Q: What does PBE give for orthorhombic zinc silicon nitride (Pna2$_{1}$) (+2% biaxial strain in (010), no Poisson relaxation)?
A: The mean distance to the nearest neighbour is 1.846 Å, the shortest distance from N to its first shell of neighbours is 1.763 Å and the longest distance from N to its first shell of neighbours is 1.784 Å.

Q: What does PET-OMat-S (machine-learned potential) give for gamma′-Fe$_{4}$C?
A: The volume is 10.6 Å³ per atom.

Q: What does r2SCAN give for V$_{3}$NbC$_{3}$Si (Immm)?
A: The formation energy is -0.08 eV per atom.

Task: estimate the SevenNet-0 (machine-learned potential) result for Ta4NbWCN5 (Pm).
Answer: volume 11.4 Å³ per atom

Task: estimate the PET-MAD-S 1.6 (machine-learned potential) result for GeSn$_{4}$C$_{5}$ (R3m) (remark: doubtful: it includes the strain energy of another functional's geometry).
Answer: formation energy 1.17 eV per atom

Q: What does PBEsol give for CuInW$_{2}$O$_{8}$ (C2/c)?
A: The formation energy is -1.85 eV per atom.

Task: estimate the PBE result for ZnCr$_{2}$O$_{2}$Se$_{2}$ (Cm) (spin-unpolarized) (remark: doubtful: it includes the strain energy of another functional's geometry).
Answer: energy relative to the ferromagnetic start 808.8 meV per Cr atom

Task: estimate the PBE+D3(BJ) result for W$_{4}$Se$_{5}$Te$_{3}$ (Cm) (biaxially strained by +1.6% in the (100) plane).
Answer: volume 22.1 Å³ per atom

Task: estimate the PET-OMat-S (machine-learned potential) result for Ag$_{12}$Sn$_{3}$Sb (Pmm2) (uniaxial [100] strain of +1.5%, laterally clamped).
Answer: energy relative to the unstrained cell 1.311 meV/atom and uniaxial stress, positive in tension 1.385 GPa

Q: What does r²SCAN+rVV10 give for SrPbTi$_{2}$O$_{6}$ (P4/mmm)?
A: The volume is 12.0 Å³ per atom.

Experimentally, unstrained ScCuS2 (P3m1) has a smallest direct gap of 2.3 eV (optical absorption).
Q: What does PBEsol0 give for ScCuS2 (P3m1) (-0.8% uniaxial strain along [0001])?
A: The calculated smallest direct gap is 3.332 eV.

Q: What does MACE-MPA-0 (machine-learned potential) give for Cu$_{2}$ReMoO$_{6}$ (R-3)?
A: The elastic constant C44 is 68.19 GPa.

Measurements on GaAl3O6 (alloy, R-3c) find a band gap of 7.88 eV (film, XPS energy-loss onset).
Task: estimate the HSE06@PBE result for GaAl$_{3}$O$_{6}$ (R-3).
Answer: calculated band gap 6.53 eV

Task: estimate the EAM (force field) result for L10 NiFe (optimized from a Cmmm geometry).
Answer: energy relative to the CsCl type structure -57.76 meV/atom

Q: What does r2SCAN give for lanthanum yttrium oxide (C2/m)?
A: The hole mass (harmonic mean over directions) is 1.983 m_e.

Q: What does rigid-ion Morse (force field) give for SnSiO$_{4}$ (Cmmm) (biaxially strained by +2% in the (010) plane)?
A: The energy relative to the unstrained cell is 16.41 meV/atom and the mean in-plane stress, positive in tension is 12.51 GPa.